DFT results

## tetragonal La2Pd4AuAs3 [P-4m2]
DFT (r2SCAN) results
V/N: 20 Å3/atom

## trigonal Cs3AcNb2O8 [P-3m1]
DFT (r2SCAN) results
V/N: 22 Å3/atom

## monoclinic Cu2HfS3 [P2_1/m]
DFT (r2SCAN) results
V/N: 19 Å3/atom

## monoclinic C14H14AgN5O3 [P2/c]
r2SCAN+rVV10 results
V/N: 10 Å3/atom

## ZnIn2Te4 [I-42m]
r2SCAN+rVV10 results
V/N: 34 Å3/atom

## monoclinic Na2TlNp3Te6 [C2/m]
r2SCAN+rVV10 results
V/N: 34 Å3/atom

## trigonal TlAgSeCl6 [P312]
r2SCAN+rVV10 results
V/N: 29 Å3/atom

## triclinic LiCe2I6 [P-1]
r2SCAN+rVV10 results
V/N: 40 Å3/atom

## rhombohedral Y3Pd2Zn7 [R-3m]
DFT (r2SCAN) results
V/N: 18 Å3/atom

## orthorhombic Cd2(OH)3Cl [Pnma]
DFT (r2SCAN) results
V/N: 14 Å3/atom
measured: volume 13.99 Å³/atom (diffraction)

## monoclinic Zr2Nb4Al3C3 [C2/c]
DFT (r2SCAN) results
V/N: 15 Å3/atom

## IrGaGe2 [Cmcm]
DFT (r2SCAN) results
V/N: 17 Å3/atom

## tetragonal Sr2La2CuMnO8 [P4/mmm]
r2SCAN+U results
V/N: 13 Å3/atom

## tetragonal EuCoGeN [P4/nmm]
DFT (r2SCAN) results
V/N: 15 Å3/atom

## rutile-type CaBr2 [P4_2/mnm]
r2SCAN+rVV10 results
V/N: 33 Å3/atom
measured: CaBr2 (Pnnm): volume 32.74 Å³/atom (diffraction)

## orthorhombic Sc2ZnAl5 [Pbam]
DFT (r2SCAN) results
V/N: 17 Å3/atom

## CaIr6In6 [Immm]
DFT (r2SCAN) results
V/N: 19 Å3/atom

## Ti3InC2 MAX phase
DFT (r2SCAN) results
V/N: 13 Å3/atom

## Nb2VAu2 [I4/mmm]
DFT (r2SCAN) results
V/N: 17 Å3/atom

## orthorhombic La2Pt5Ga3 [Ibam]
DFT (r2SCAN) results
V/N: 20 Å3/atom

## tetragonal CaMg4Rh2 [P4_2/mnm]
DFT (r2SCAN) results
V/N: 20 Å3/atom

## orthorhombic Y3Sc3RhSi2 [Amm2]
DFT (r2SCAN) results
V/N: 23 Å3/atom

## triclinic C20H15Br2NO [P-1]
r2SCAN+rVV10 results
V/N: 11 Å3/atom

## rhombohedral Cr6C3N [R3]
DFT (r2SCAN) results
V/N: 10 Å3/atom